Simulation summary

At the WC level, wurtzite AlP (space group P63mc) shows a calculated min. direct gap of 2.267 eV. Experiment gives AlP (F-43m) a smallest direct gap of 3.62 eV.
According to SevenNet-l3i5 (machine-learned potential), rhombohedral Zr5Al2C3 (space group R-3m) ((0001)-plane biaxial strain: -4.5%) has a mean atomic volume of 16 Å3/atom.
At the PBE level, trigonal FePtPd (space group P3m1) (in the FePtNi lattice) shows a density of states N(E) averaged over approximately E_F ± 0.2 eV of 0.745 states/eV per atom, an avg. Fermi velocity v_F of 4.762 10⁵ m/s, a spin polarization near E_F of -45.19 %, a max. atomic spin moment m_s of 2.902 Bohr magnetons, an isotropically averaged Drude plasma energy of 6.952 eV and a bare in-plane plasma frequency ω_p,ab of 7.598 eV.
According to PBEsol, cubic SnSi3C4 (space group P-43m) (at 4 gigapascals) has a minimum optical phonon frequency ω_min at the Γ point (imaginary modes negative) of 217.6 1/cm, a direction-averaged optical dielectric constant of 7.962, a n_avg (long-wavelength limit, mean over directions) of 2.822 and an optical birefringence (extraordinary minus ordinary) of 0.000.
At the vdW-DF2 level, 1T-hafnium(IV) selenide (remark: without LO-TO splitting) shows an ω_max(Γ) of 194 1/cm.
At the LDA level, rhombohedral chromium(III) bromide shows a max. atomic spin moment m_s of 2.748 Bohr magnetons. In the lab, CrBr3 (R-3) shows an ordered moment of 2.83 μB (rhombohedral BiI3 type, for Cr, polarized neutron diffraction).
According to LDA, hexagonal ScAgO3 (space group P6_3cm) has a mean atomic volume of 12 Å3/atom.
According to PBEsol, orthorhombic GeSiCSn (space group Pmn2_1) (+1% strain applied along the [001] axis) has a mean atomic volume of 18 Å3/atom.
At the r2SCAN level, an isolated sheet of SnHgSe2 shows a lattice parameter along the a axis of 3.960 Å, a unit-cell parameter b of 11.22 Å, an avg. NN distance r_NN of 2.612 Å and a thickness t measured between outermost atomic centres of 3.485 Å.
According to PBEsol, rhombohedral Cs4InNbBr12 (space group R-3m) (+1.6% strain applied along the [11-20] axis) (remark: doubtful) has a m_h* (harmonic average over directions) of 2.228 mₑ.
At the PBEsol level, Ti3Ag (space group Pm-3n) shows an E_f of 0.0 eV atom⁻¹.
According to PET-MAD-S 1.6+D3(BJ) (machine-learned potential), cubic potassium silicofluoride (K2SiF6) (space group Fm-3m) ((111)-plane biaxial strain: +1%) has an elastic strain energy of 0.382 meV per atom and an average of the two in-plane principal stresses (tension taken as positive) of 0.462 GPa.
According to vdW-DF-cx, trigonal MgZnSSe (space group P3m1) (remark: without LO-TO splitting) has an ω_max(Γ) of 351 1/cm.
According to PBEsol, trigonal Ti3Nb3Al2C4 (space group P3m1) has a mean atomic volume of 13 Å3/atom.
According to r2SCAN, an isolated sheet of vanadium(IV) telluride (VTe2) (remark: doubtful) has a density of states N(E) averaged over approximately E_F ± 0.2 eV of 0.584 states/eV per atom and a max. atomic spin moment m_s of 1.472 Bohr magnetons.
At the PET-OMat-S (machine-learned potential) level, orthorhombic Ag3Ni3In2Sb2 (space group Pmm2) shows an E_f of 0.1 eV atom⁻¹.
At the PBE+D4 level, w-BN (space group P63mc) (+1.2% biaxial strain in the (0001) plane) shows a minimum optical phonon frequency ω_min at the Γ point (imaginary modes negative) of 471.5 1/cm.
At the PBEsol level, hexagonal LaRu3Si2 (space group P6/mmm) shows a mean atomic volume of 16 Å3/atom. Measurements on LaRu3Si2 (P63/m) find a volume of 16.55 Å³/atom (diffraction).
At the EAM (force field) level, orthorhombic FeCoNi2 (space group Pmmm) ((001)-plane biaxial strain: -2%) shows a mean atomic volume of 11 Å3/atom.
At the PBE0 level, cubic Y4Sb2Te3 (space group P-43m) (at 8 gigapascals) shows a calculated band gap of 0.0 eV.
According to PET-MAD-S 1.6 (machine-learned potential), TiMoGeSi3 (space group C2) (-0.75% biaxial strain in the (001) plane) has an elastic strain energy of 1.513 meV per atom and an average of the two in-plane principal stresses (tension taken as positive) of -2.364 GPa.
At the PBE level, Ti5S8 (space group C2/m) (+1.2% biaxial strain in the (001) plane) shows a mean atomic volume of 19 Å3/atom.
At the LDA level, orthorhombic FeTaS4 (space group Cmmm) shows a total magnetic moment per atom of 0.0 μB per atom.
According to revTPSS, orthorhombic Zr2VRu3Si3 (space group Amm2) has a total magnetic moment per atom of 0.2 μB per atom.
According to PBEsol, bcc Fe (space group Im-3m) has a θ_D from the mean sound velocity of 515.5 K. Experiment gives it a Debye temperature of 470 K (compiled low-temperature limit).
According to PBE+D3(BJ), orthorhombic AlPTe4 (space group I222) has an E_f of 0.0 eV atom⁻¹.
At the PBE level, IrCu (space group P4/mmm) (on the lattice of NiCu) shows a density of states N(E) averaged over approximately E_F ± 0.2 eV of 1.115 states/eV per atom and an avg. Fermi velocity v_F of 4.483 10⁵ m/s.
At the r2SCAN level, tetragonal B2SbN (space group P-4m2) shows a density of states N(E) averaged over approximately E_F ± 0.2 eV of 0.348 states/eV per atom and an avg. Fermi velocity v_F of 6.165 10⁵ m/s.
According to PBE, rhombohedral InGaCuO4 (space group R3m) (-1.5% strain applied along the [11-20] axis) has a strain averaged over the two transverse directions of 0.575 %.
According to PBE, Ta2W3MoN6 (space group P3m1) has a density of states N(E) averaged over approximately E_F ± 0.4 eV of 0.637 states/eV per atom.
According to PET-MAD-S 1.6 (machine-learned potential), monoclinic InGaSb2 (space group Cm) has a minimum optical phonon frequency ω_min at the Γ point (imaginary modes negative) of 38.85 1/cm.
At the PET-OMat-S (machine-learned potential) level, LuYCo4 (space group F-43m) shows an E_f of -0.2 eV atom⁻¹.